formula; symmetry; system; measured; theory; remark; mean atomic volume [A^3/atom]
hexagonal MgSn5; P-62m; +1.5% strain applied along the [0001] axis; -; r2SCAN meta-GGA; -; 26
A15 V3Ge; -; -1.5% strain applied along the [001] axis; unstrained V3Ge (Pm-3n): volume = 13.61 Å³/atom (diffraction); DFT (PBEsol); -; 13
tetragonal La6MnZnN2; I4/mmm; (110) plane strained biaxially by -1.2%; -; r2SCAN meta-GGA; doubtful; 25
full-Heusler Ba2AuSb; -; -; -; HSE06 hybrid DFT; -; 35
β-Mg2Si; -; (110) plane strained biaxially by +3%; unstrained Mg2Si (Fm-3m): volume = 21.22 Å³/atom (diffraction); WC; -; 22
monoclinic Mg4SbPN6; Cm; -; -; r2SCAN meta-GGA; -; 12
Be3Cd2Zn2S7; R3m; -; -; r2SCAN meta-GGA; -; 19
orthorhombic CdPbGeO4; Pmc21; -; -; HSE06 hybrid DFT; -; 14
BeCu2SiS4; I-42m; +2% biaxial strain in the (100) plane; -; PET-MAD-S 1.6 (machine-learned potential); -; 17
Cu4Zn2SiGeS8; Pm; -; -; HISS; -; 18
rhombohedral Hg7S5Se2; R3m; -; -; r2SCAN meta-GGA; -; 27
NiO2F2; P-1; -1.2% uniaxial strain along [010]; -; rVV10; -; 11